Calculated properties

At the LDA level, CsRbGeCl4 in I4mm (ε = +2% along [110], all other strain components zero) shows a lowest optical-branch frequency at the BZ center (negative for an imaginary mode) of 36.38 cm^-1.

At the r2SCAN level, Rb2SeF4Br2 in I4/mmm shows a V/N of 26 Å³/atom.

At the PBEsol level, manganese zirconium fluoride (MnZrF6) in R-3 (lattice fixed to that of MnVF6) shows a max. atomic spin moment m_s of 4.297 Bohr magnetons.

According to r2SCAN, FeSi-type RuSi in P213 ((111) biaxial strain, ε = -3%) has a lowest optical-branch frequency at the BZ center (negative for an imaginary mode) of 169.9 cm^-1.

When GeO2 (P42/mnm) is measured, the volume is 9.26 Å³/atom (diffraction). According to r2SCAN, GeO2 in I41/amd has a V/N of 10 Å³/atom.

According to LDA, intermetallic TiZnAl in P-6m2 has a formation enthalpy of -0.3 eV atom⁻¹.

At the PBEsol level, half-Heusler LiMgSb (remark: without LO-TO splitting) shows a top zone-centre optical mode of 278 cm^-1.

According to r2SCAN, calcium silver oxide (CaAgO2) in P4/mmm (lattice fixed to that of SrAgO2) has an electronic density of states near the Fermi level (within about 0.2 eV) of 0.154 states/eV per atom and a mean magnitude of the group velocity on the Fermi surface of 8.305 10⁵ m/s.

Measurements on unstrained FeSi2 (β, Cmce) find a band gap of 0.87 eV (pseudo-direct, approximate). According to HSE06, iron silicide (FeSi2) in P42/mnm (lattice fixed to that of FeGe2) has a theoretical bandgap energy of 1.0 eV.

At the r2SCAN level, RbVOBrCl3 in P1 shows a polycrystalline shear modulus in the Voigt-Reuss-Hill approximation of 5.13 GPa, a modulus of elasticity (Hill average) of 13.16 GPa, a frequency of the highest optical mode at Γ in the computed cell of 1056 cm^-1, a mixing enthalpy with respect to C2 RbVOBr4 and C2 RbVOCl4 of 3.556 meV per atom, a Poisson's ratio (Voigt–Reuss–Hill average) of 0.283 and an aggregate compressional wave velocity V_P of 2.380 km s⁻¹.

Measurements on NbCrN (P4/nmm) find a volume of 11.36 Å³/atom (diffraction). According to r2SCAN+SOC, Z phase (NbCrN) has a V/N of 11 Å³/atom.

According to r2SCAN, YCO3F in P-62m has an electron band mass of 1.70 m₀.

At the r2SCAN level, ScSbS2 in P1 shows a formation enthalpy of -1.4 eV atom⁻¹.

According to HSE06+BSE, Lu2CN2O2 in P63/mmc (remark: doubtful) has an E_b (lowest direct exciton) of 0.705 eV and a n_BSE(589 nm) of 2.001.

According to PET-OMat-S (machine-learned potential), intermetallic LaIr3Ni2 in P6/mmm (remark: without LO-TO splitting) has a top zone-centre optical mode of 274 cm^-1.

At the r2SCAN+rVV10 level, LaAu3Cu2 in P6/mmm shows an electronic density of states near the Fermi level (within about 0.2 eV) of 0.645 states/eV per atom.